DFT results

* CoNiAl2 (space group Pmm2), (110) surface, 6.5 Å film: PBE work function Φ 4.55 eV
* graphite (C) (space group P63/mmc), isolated sheet, 1 layer: rev-vdW-DF2 (remark: doubtful) work function Φ 4.40 eV; vs experimental value: C (graphene monolayer, P63/mmc): work function 4.4 eV (monolayer, UPS)
* orthorhombic CrTiZrN3 (space group Imm2), (010) facet, 8.8 Å film: PBEsol work function Φ 2.96 eV
* rhombohedral NiAl (space group R-3m), (10-10) facet, 5.5 Å film: PBE work function Φ 4.14 eV; vs experimental value: NiAl (CsCl structure (B2), Pm-3m): work function 4.81 eV ((110) face, photoemission low-energy cutoff)
* tetrataenite (NiFe), (110) facet, 5.2 Å film: PBEsol work function Φ 4.78 eV
* orthorhombic Cu2NiSn (space group Pmmn), (100) facet, 8.6 Å film: PW91 work function Φ 4.55 eV
* cubic Ru2P (space group Fm-3m), (111) facet, 12.7 Å film: PBEsol work function Φ 4.77 eV
* monoclinic TaNbS2Se2 (space group Cm), isolated sheet, 1 layer: PBE+D3(BJ) work function Φ 5.70 eV
* rhombohedral ordered Sc0.5In0.5N (space group R-3m), (11-20) facet, 4.9 Å film: PBE work function Φ 3.96 eV
* orthorhombic Mn2RuGe (space group Ama2), (100) facet, 4.1 Å film: PBE work function Φ 4.58 eV
* tetragonal LaRuSi3 (space group I4mm), (100) facet, 6.4 Å film: PBE work function Φ 3.97 eV
* ZrNi, film with its surfaces parallel to the (001) planes, about 8 Å thick, with Al for the outermost Ni: LDA work function Φ 4.19 eV
* orthorhombic CrSb2 (space group Pnnm), (001) facet, 7.8 Å film: r2SCAN (remark: not the ground state) work function Φ 4.44 eV
* tetragonal Y2O2Te (space group I4/mmm), (100) facet, 5.8 Å film: LDA work function Φ 3.59 eV
* HfSeTe, neutral vacant Se site (Va_Se) in a sheet, 36-atom cell: PBEsol (remark: doubtful) work function Φ 4.57 eV
* rhombohedral B2NP (space group R3m), (11-20) facet, 13.0 Å film: PW91 work function Φ 4.50 eV
* monoclinic TaAs2 (space group C2/m), (100) facet, 12.2 Å film: PBEsol work function Φ 4.79 eV
* cubic LiPd2Sn (space group Fm-3m), (110) facet, 4.5 Å film: PBE work function Φ 4.09 eV
* GaSe, Si substituting for Ga in a sheet, 1 in 18: PBEsol (remark: doubtful) work function Φ 3.83 eV
* rhombohedral ordered PbS0.8Te0.2 (space group R-3m), (11-20) facet, 6.5 Å film: optB86b-vdW work function Φ 4.46 eV
* hexagonal TaSiC2 (space group P63mc), (11-20) facet, 4.8 Å film: PBEsol work function Φ 4.27 eV
* orthorhombic PdPtGe2 (space group Pmn21), (100) facet, 7.3 Å film: PBEsol work function Φ 4.72 eV
* FeSi-type RuSi (space group P213), (001) surface, 9.5 Å film: r2SCAN work function Φ 4.62 eV
* rhombohedral AgAl (space group R-3m), (11-20) facet, 13.3 Å film: LDA work function Φ 4.60 eV
* hexagonal WSi2 (space group P6222), (0001) surface, 6.6 Å film: HSE06 work function Φ 4.32 eV; vs experimental value: WSi2 (I4/mmm): work function 4.62 eV
* hexagonal Hf2S (space group P63/mmc), (10-10) facet, 5.9 Å film: PBE work function Φ 3.99 eV
* C38-type MnAlGe, (001) facet, 11.7 Å film: PBE work function Φ 4.46 eV
* monoclinic Ti2Sn2S7Se (space group Cm), isolated sheet, 2 layers: LDA work function Φ 6.37 eV
* PdNiGe (space group Pmn21), (100) surface, 7.8 Å film: r2SCAN work function Φ 4.85 eV
* hexagonal WSn2 (space group P6222), (0001) facet, 10.0 Å film: PBE work function Φ 4.20 eV
* monoclinic FeNiP4 (space group P2/m), (110) facet, 7.5 Å film: LDA (remark: doubtful) work function Φ 5.42 eV
* lautite (CuAsS) (space group Pnma), (010) facet, 7.5 Å film: PBEsol work function Φ 5.05 eV